{"compound": "D024 HfPd3", "observed": "volume 15.57 Å³/atom (diffraction)", "method": "DFT-LDA", "cell volume per atom [Å³ per atom]": 15.1}
{"compound": "zinc-blende ZnSe", "observed": "a = 5.669 Å (zincblende, 298 K)", "method": "vdW-DF3-opt2", "lattice parameter a [Å]": 5.688}